Calculated properties

tetragonal lanthanum copper oxyselenide (LaCuOSe) (P4/nmm), neutral Vac_La, La-rich by r2SCAN -> E_form 8.4 eV
body-centered cubic elemental sodium(211) surface, terminated by half a layer of Na, with Na beneath by r2SCAN -> work function Φ 2.7 eV [experiment: Na (Im-3m): work function = 2.75 eV]
NaAgF4 (I4/mcm), (112) surface, ending in F over 2 F by r2SCAN -> surface energy 0.3 J/m^2
tetragonal strontium dioxide (SrO2) (I4/mmm), (110) surface, SrO2-terminated, with SrO2 beneath, from the bulk band edges by r2SCAN -> electron affinity 0.2 eV